Calculated properties

Sb2SeTe2 (space group R3m) | HSE06 hybrid DFT | computed band-gap energy 0.31 eV; vs lab value: Sb2SeTe2 (alloy, R-3m): band gap = 0.38 eV (4.2 K, infrared transmission)
Ga3AlP4 (space group Amm2), under an applied pressure of 3 GPa | GW (G0W0@PBEsol) | computed band-gap energy 2.06 eV